CuCo$_{2}$BiO$_{4}$ (space group C2/m), P = 5 GPa; MACE-MPA-0 (machine-learned potential); average volume per atom: 11.6 Å³/atom
body-centered tetragonal tin (space group I4/mmm); GGA-PBEsol; average volume per atom: 27.1 Å³/atom; vs measured: volume = 29.51 Å³/atom (diffraction)
tetradymite-type Sb$_{2}$SeTe$_{2}$, biaxial ε$_{∥}$ = +3%, (0001) plane; PBE+D3(BJ); perpendicular strain ε$_{⊥}$ along the (0001) normal: -3.292 %
Ga2AlPAs2 (space group Imm2), +1% biaxial strain in the (001) plane, other dimensions held; HSE06@PBE; theoretical band gap: 1.68 eV
gallium(II) sulfide, 2D sheet; DFT-LDA; theoretical E$_{g}$^dir: 2.456 eV
zircon (ZrSiO$_{4}$), biaxial ε$_{∥}$ = +1.5%, (100) plane; GGA-PBE; directionally averaged hole effective mass (harmonic mean): 2.270 mₑ
ordered Sc$_{0.25}$In$_{0.75}$N (space group Cm); HSE06 hybrid DFT; theoretical E$_{g}$^dir: 1.866 eV
Na3Fe3NiO8 (space group R-3m); GGA-PBEsol (remark: doubtful); average volume per atom: 9.9 Å³/atom
ordered W$_{0.5}$Mo$_{0.5}$O$_{3}$, 2D sheet; GGA-PBEsol; unit-cell parameter a: 3.697 Å; b-axis lattice constant: 3.820 Å; out-of-plane distance between the outermost atoms: 6.285 Å
CsKY$_{2}$Cd$_{2}$N$_{4}$ (space group I$\bar{4}$2m), biaxial ε$_{∥}$ = -1.6%, (001) plane; GGA-PBEsol; average volume per atom: 22.5 Å³/atom
Ba$_{2}$Au$_{3}$Bi$_{3}$O$_{8}$ (space group R32); GGA-PBE; average volume per atom: 17.4 Å³/atom
NaLaSn$_{2}$O$_{6}$ (space group Fm$\bar{3}$m), P = 10 GPa; DFT-LDA (remark: doubtful); directionally averaged hole effective mass (harmonic mean): 1.111 mₑ
ordered Al$_{0.5}$In$_{0.5}$Sb (space group P$\bar{4}$m2), +1.5% axial strain in the [001] direction; PET-OMAD-S (machine-learned potential); average volume per atom: 31.9 Å³/atom
CoZrH$_{3}$ (space group Cmcm); rev-vdW-DF2; formation energy from the elements: -0.43 eV atom⁻¹
HgIn2S4 (space group I-4); PET-OMat-S (machine-learned potential); formation energy from the elements: -0.45 eV atom⁻¹
ZnB4Ge (space group Pmmm); SevenNet-0 (machine-learned potential) (remark: doubtful: it relaxed to a cell whose proportions differ from the given one's by over 8%; without LO-TO splitting); highest Γ-point phonon frequency: 1011 cm⁻¹